First-principles data

Task: estimate the PBEsol result for triclinic Au$_{2}$HgSiSeTe$_{3}$ in P1, #1.
Answer: a 7.029 angstrom, cell parameter along the b axis 7.164 angstrom, lattice constant c 9.290 angstrom, density ρ 7.848 g/cm³ and avg. NN distance r$_{NN}$ 2.540 angstrom

Task: estimate the PBEsol result for orthorhombic MnFe$_{14}$Co in Cmmm, #65 (+0.5% axial strain in the [100] direction).
Answer: a 5.603 angstrom, cell parameter along the b axis 7.874 angstrom, lattice constant c 7.867 angstrom, density ρ 8.571 g/cm³, avg. NN distance r$_{NN}$ 2.410 angstrom and d$_{min}$(Mn–first shell) 2.404 angstrom

Task: estimate the HSE06+D3 result for C10H10O2S2 in C2/c (+0.75% biaxial strain in the (010) plane).
Answer: a 22.47 angstrom, cell parameter along the b axis 5.268 angstrom, lattice constant c 9.211 angstrom, density ρ 1.475 g/cm³, avg. NN distance r$_{NN}$ 1.181 angstrom and d$_{min}$(O–first shell) 1.353 angstrom
Experiment gives C10H10O2S2 (C2/c) a = 22.175, b = 5.392, c = 9.083 Å (single crystal, 153 K, single-crystal X-ray diffraction, on the paper's own axes).

Task: estimate the r²SCAN result for triclinic Zr$_{2}$Mo$_{3}$WO$_{16}$ in P1, #1.
Answer: a 6.991 angstrom, cell parameter along the b axis 6.997 angstrom, lattice constant c 7.489 angstrom, density ρ 5.258 g/cm³, avg. NN distance r$_{NN}$ 1.834 angstrom and d$_{min}$(W–first shell) 1.717 angstrom

Q: What does r2SCAN+rVV10 give for orthorhombic Ta$_{2}$NbWSe$_{8}$ in Pmm2, #25?
A: The a is 3.419 angstrom, the cell parameter along the b axis is 13.01 angstrom, the lattice constant c is 5.943 angstrom, the density ρ is 7.979 g/cm³ and the avg. NN distance r$_{NN}$ is 2.569 angstrom.

Q: What does r2SCAN+rVV10 give for orthorhombic WS$_{2}$F$_{2}$ in Cmcm, #63 (remark: doubtful: two programs disagree under rev-vdW-DF2)?
A: The a is 6.802 angstrom and the cell parameter along the b axis is 7.637 angstrom.

Task: estimate the PBEsol result for Mn3Pt in P-4m2.
Answer: a 3.662 angstrom, lattice constant c 3.753 angstrom, density ρ 11.87 g/cm³, avg. NN distance r$_{NN}$ 2.571 angstrom, d$_{min}$(Mn–first shell) 2.571 angstrom and longest Mn–X distance (X = first-shell neighbor) 2.673 angstrom

Task: estimate the PBEsol result for hexagonal V$_{2}$CrB$_{6}$ in P6/mmm, #191.
Answer: a 5.140 angstrom, lattice constant c 2.990 angstrom, density ρ 5.309 g/cm³ and avg. NN distance r$_{NN}$ 1.896 angstrom

Q: What does r²SCAN give for tetragonal TaMo$_{3}$Ru$_{10}$Co$_{2}$ in I4/mmm, #139?
A: The a is 5.395 angstrom, the lattice constant c is 15.12 angstrom, the density ρ is 12.05 g/cm³, the avg. NN distance r$_{NN}$ is 2.644 angstrom, the d$_{min}$(Ru–first shell) is 2.624 angstrom and the longest Ru–X distance (X = first-shell neighbor) is 2.753 angstrom.

Q: What does PBEsol give for tetragonal EuSrTi$_{2}$O$_{6}$ in I$\bar{4}$2m, #121 (under 4 GPa pressure)?
A: The a is 5.415 angstrom, the lattice constant c is 7.800 angstrom, the density ρ is 6.262 g/cm³ and the avg. NN distance r$_{NN}$ is 2.059 angstrom.

Q: What does r²SCAN give for cubic perovskite SrNbO$_{3}$ (under biaxial strain of +1.6% in the (111) plane)?
A: The a is 4.060 angstrom, the density ρ is 5.673 g/cm³, the avg. NN distance r$_{NN}$ is 2.192 angstrom, the d$_{min}$(Sr–first shell) is 2.841 angstrom, the longest Sr–X distance (X = first-shell neighbor) is 2.901 angstrom and the (111) out-of-plane strain is -1.604 %.
In the lab, unstrained SrNbO3 (cubic perovskite, Pm-3m) shows a = 4.02 Å.

Task: estimate the r2SCAN+D3(BJ) result for monoclinic C$_{10}$H$_{8}$Br$_{2}$Fe in P2$_{1}$, #4 (under 1 GPa pressure).
Answer: a 6.037 angstrom, cell parameter along the b axis 9.808 angstrom, lattice constant c 7.633 angstrom, density ρ 2.556 g/cm³, avg. NN distance r$_{NN}$ 1.231 angstrom and d$_{min}$(Br–first shell) 1.878 angstrom
When C10H8Br2Fe (P21) is measured, a = 6.229, b = 10.024, c = 7.835 Å (single crystal, 100 K, single-crystal X-ray diffraction, on the paper's own axes).

Q: What does r²SCAN give for paramelaconite (Cu$_{4}$O$_{3}$)?
A: The a is 5.803 angstrom, the lattice constant c is 9.846 angstrom, the density ρ is 6.053 g/cm³, the avg. NN distance r$_{NN}$ is 1.860 angstrom, the d$_{min}$(Cu–first shell) is 1.827 angstrom and the longest Cu–X distance (X = first-shell neighbor) is 1.982 angstrom.
Measurements on Cu4O3 (I41/amd) find a = 5.837, c = 9.932 Å and a density of 6.04 g/cm³ (paramelaconite, tetragonal).

Q: What does r²SCAN give for CdOsBr6 in R-3?
A: The a is 6.520 angstrom, the lattice constant c is 17.61 angstrom, the density ρ is 6.010 g/cm³ and the avg. NN distance r$_{NN}$ is 2.524 angstrom.

Q: What does PBEsol give for hexagonal GdH$_{3}$ (gadolinium trihydride) in P6$_{3}$/mmc, #194 (under biaxial strain of +1% in the (0001) plane)?
A: The a is 3.717 angstrom, the lattice constant c is 6.565 angstrom, the density ρ is 6.776 g/cm³, the avg. NN distance r$_{NN}$ is 2.079 angstrom, the d$_{min}$(H–first shell) is 2.012 angstrom and the longest H–X distance (X = first-shell neighbor) is 2.494 angstrom.
When unstrained GdH3 (LaF3 type (tysonite), P63/mmc) is measured, a = 3.73, c = 6.71 Å. When unstrained GdH3 (hexagonal) is measured, the density is 6.57 g/cm³.

Task: estimate the r²SCAN result for CsGaCl3 in Pm-3m (started as Pm-3m).
Answer: a 5.145 angstrom, density ρ 3.766 g/cm³, avg. NN distance r$_{NN}$ 2.786 angstrom and minimum nearest-neighbour distance for Ga 2.573 angstrom